Computed values

Cs2CuSbBr6 [R3m] | HSEsol | V/N 35.4 Å3/atom
hexagonal C1 Ta1 [P6<sub>3</sub>/mmc] | DFT (r2SCAN) | V/N 11.7 Å3/atom; vs measured: C1 Ta1 (Fm-3m): volume = 11.04 Å³/atom (diffraction)
FeBe3 [R-3m] | DFT (r2SCAN) | V/N 8.6 Å3/atom
monoclinic Cu1 La2 O6 Tl1 [P2<sub>1</sub>/c] | DFT (r2SCAN) | V/N 13.5 Å3/atom
BiO(IO3) [P21] | hybrid DFT (HSE06) | V/N 16.3 Å3/atom; vs measured: BiO(IO3) (Pca21): volume = 14.96 Å³/atom (296 K, diffraction)
cubic Ru7 Sc12 [Im-3], no spin | DFT (r2SCAN) | V/N 19.5 Å3/atom
monoclinic Ag3 In1 Te4 Tl2 [P2<sub>1</sub>/m] | r2SCAN+rVV10 | V/N 30.2 Å3/atom
Rb2Sr(O2)2 [I-42d] | DFT (r2SCAN) | V/N 19.0 Å3/atom
cubic Ge6 Rh7 Th4 [Im-3m] | DFT (r2SCAN) | V/N 18.6 Å3/atom
O3-type KCrO<sub>2</sub> | r2SCAN+U | V/N 12.0 Å3/atom; vs measured: volume = 11.97 Å³/atom (diffraction)
monoclinic Br3 C2 O4 Y1 [C2/m] | r2SCAN+rVV10 | V/N 22.8 Å3/atom
tetragonal Hf1 Ni1 Os2 [P4/mmm] | DFT (r2SCAN) | V/N 14.6 Å3/atom
rhombohedral F6 Hg1 K2 Pd1 [R-3] | DFT (r2SCAN) | V/N 16.3 Å3/atom
SrLa4As2Te [I4/mcm] | DFT (PBE) | V/N 30.4 Å3/atom
MnRhSb [P4/nmm] | DFT (PBE) | V/N 17.7 Å3/atom; vs measured: MnRhSb (F-43m): volume = 19.34 Å³/atom (diffraction)
monoclinic Hg2 I6 Mn1 [P2/c] | r2SCAN+U+rVV10 | V/N 40.2 Å3/atom
monoclinic K1 La1 O6 Pt2 [C2/m] | r2SCAN+rVV10 | V/N 17.2 Å3/atom
tetragonal Li2 O2 Zn1 [P-4m2] | DFT (r2SCAN) | V/N 9.4 Å3/atom
monoclinic Ca1 O10 Zn9 [Cm] | DFT (r2SCAN) | V/N 12.2 Å3/atom
monoclinic Fe3 Mo1 O12 Sr4 [Cm] | r2SCAN+U | V/N 12.8 Å3/atom
hexagonal Be1 Mo1 O4 [P6<sub>3</sub>mc] | DFT (r2SCAN) | V/N 19.7 Å3/atom
cubic Ni1 Te1 V6 [Pm-3] | DFT (PBE) | V/N 13.9 Å3/atom
orthorhombic Ba1 Cu1 Sc1 Te3 [Cmcm] | HSEsol | V/N 28.4 Å3/atom
orthorhombic Mn1 O8 Sr3 Tc2 [Pmc2<sub>1</sub>] | r2SCAN+U | V/N 13.4 Å3/atom
SrCu2Sb2 [P4/nmm] | DFT (r2SCAN) | V/N 22.4 Å3/atom
orthorhombic Ca1 Cl6 Hg2 [Pnnm] | r2SCAN+rVV10 | V/N 26.1 Å3/atom
tetragonal Pt8 Si3 [I4/mmm] | DFT (r2SCAN) | V/N 15.9 Å3/atom
hexagonal Be1 Eu2 Ge3 [P6/mmm] | DFT (r2SCAN) | V/N 21.4 Å3/atom
tetragonal Al1 K1 Te2 [I-42d] | hybrid DFT (HSE06) | V/N 36.8 Å3/atom
ReO3-type CaHfF<sub>6</sub> | PBE0 | V/N 19.4 Å3/atom
monoclinic Cl4 I2 Mn1 Re1 [C2] | r2SCAN+U | V/N 31.0 Å3/atom
monoclinic O6 Sc1 V1 Y2 [P2<sub>1</sub>/c] | DFT (PBE) | V/N 11.9 Å3/atom